DFT results

formula & space group & case & theory & remark & result & measured \\
\hline
rhombohedral BaCO3 & R3m & under uniaxial strain of +1.5% in the [0001] direction & DFT-PBEsol & - & CBM effective mass 0.87 mₑ & - \\
tetragonal TiTaW2 & P4mm & - & EAM (force field) & - & bulk elastic modulus 213 GPa & - \\
orthorhombic Li2PdO2 & Immm & under uniaxial strain of -1.5% in the [010] direction & DFT-PBE & doubtful & directional harmonic mean hole mass ⟨1/mh*⟩⁻¹ 2.427 mₑ & - \\
B2 YAu & Pm-3m & - & DFT-r2SCAN & - & volume 23.0 Å³/atom & volume = 22.54 Å³/atom (diffraction) \\
β-H2CdO2 & - & +2% biaxial strain in (0001), no Poisson relaxation & PET-OMAD-S+D3(BJ) (machine-learned potential) & - & total energy per atom referenced to zero strain 3.928 meV/atom; average of the two in-plane principal stresses (tension taken as positive) 3.186 GPa & - \\
cubic AlSb & F-43m & under uniaxial strain of +3% in the [001] direction & PET-OMat-S (machine-learned potential) & - & volume 30.6 Å³/atom & unstrained AlSb (F-43m): volume = 28.86 Å³/atom (diffraction) \\
cubic Ca3PCl3 & Pm-3m & - & DFT-PBEsol & without LO-TO splitting & ω_max(Γ) 277 cm⁻¹ & - \\
tetragonal ScInN2 & P-4m2 & under biaxial strain of -0.5% in the (001) plane & rSCAN & - & volume 15.0 Å³/atom & - \\
rock-salt SrS & Fm-3m & at 8 GPa & DFT-PBEsol & - & ν (Hill average) 0.288; isotropic aggregate VP 5.821 km s⁻¹; polycrystalline transverse sound velocity 3.176 km s⁻¹; ΘD (elastic) 367.4 K & - \\
tetragonal GaAl2As2Sb & I-4m2 & - & PET-OMAD-S+D3(BJ) (machine-learned potential) & doubtful & mean κ_lat (T = 300 K) 25.81 W m-1 K-1; κ_lat ⊥ c at room temperature 28.47 W m-1 K-1; c-axis κ_lat at room temperature 20.50 W m-1 K-1; isotopically pure lattice thermal conductivity κ_pure at room temperature, averaged over x, y and z 26.14 W m-1 K-1 & - \\
AuCu3-type LuPt3 & - & - & PET-OMAD-S (machine-learned potential) & without LO-TO splitting & ω_max(Γ) 146 cm⁻¹ & - \\
tetragonal TaAs2 & I4/mmm & - & DFT-r2SCAN & - & 300 K lattice-scattering resistivity in the basal plane 16.93 μΩ·cm; phonon contribution to the c-axis resistivity at room temperature 17.10 μΩ·cm; dimensionless electron–phonon coupling λel-ph 0.967; electron mean free path at room temperature 5.204 nm & - \\
cubic Li2O & Fm-3m & under biaxial strain of -3% in the (001) plane & PET-OMAD-S (machine-learned potential) & - & mean κ_lat (T = 300 K) 27.21 W m-1 K-1; κ_lat ⊥ c at room temperature 26.45 W m-1 K-1; c-axis κ_lat at room temperature 28.75 W m-1 K-1; isotopically pure lattice thermal conductivity κ_pure at room temperature, averaged over x, y and z 28.31 W m-1 K-1 & - \\
tetragonal LaIr2Si2 & I4/mmm & - & DFT-PBEsol & - & volume 17.2 Å³/atom & volume = 17.18 Å³/atom (diffraction) \\
D022 TaAl3 & - & - & DFT (LDA) & - & density of electronic states g(E) within roughly 0.2 eV on either side of the Fermi level 0.149 states/eV per atom & - \\
Y2MgB6 & R-3m & - & PET-OMAD-S (machine-learned potential) & - & bulk elastic modulus 150 GPa & - \\
cubic HfAu2Al & Fm-3m & - & PET-OMAD-S (machine-learned potential) & - & isotropic aggregate VP 3.482 km s⁻¹; polycrystalline transverse sound velocity 1.202 km s⁻¹; ΘD (elastic) 156.8 K & - \\
cubic YPb3S4 & Pm-3m & - & PET-OMAD-S (machine-learned potential) & - & volume 24.4 Å³/atom & - \\
hexagonal diamond Si & P63/mmc & - & DFT-r2SCAN & - & volume 20.1 Å³/atom & Si (Fd-3m): volume = 20.02 Å³/atom (298 K, diffraction) \\
wurtzite HgTe & P63mc & - & PET-OMAD-S (machine-learned potential) & - & Hill shear modulus 10.02 GPa; Young's modulus (Voigt–Reuss–Hill average) 27.62 GPa; elastic stiffness c11 51.76 GPa; elastic stiffness c12 35.83 GPa; elastic stiffness c13 25.34 GPa; elastic stiffness c33 63.81 GPa & HgTe (F-43m): shear modulus = 14.7 GPa, Young's modulus = 39.4 GPa (290 K, Hill average from single-crystal stiffnesses) \\
orthorhombic OsB2 & - & - & DFT-PBE & - & density of electronic states g(E) within roughly 0.2 eV on either side of the Fermi level 0.207 states/eV per atom & - \\
trigonal CaPb2Bi2 & P-3m1 & - & PET-OMAD-S (machine-learned potential) & - & Hill shear modulus 5.41 GPa; Young's modulus (Voigt–Reuss–Hill average) 15.40 GPa; elastic stiffness c11 43.29 GPa; elastic stiffness c12 39.52 GPa; elastic stiffness c13 23.90 GPa; elastic stiffness c33 44.98 GPa & - \\
cubic Co2P & Fm-3m & - & DFT-PBE & - & volume 11.5 Å³/atom & Co2P (Pnma): volume = 10.92 Å³/atom (diffraction) \\
tetragonal Al3GaN4 & P-4m2 & - & PET-OMAD-S (machine-learned potential) & - & volume 10.7 Å³/atom & - \\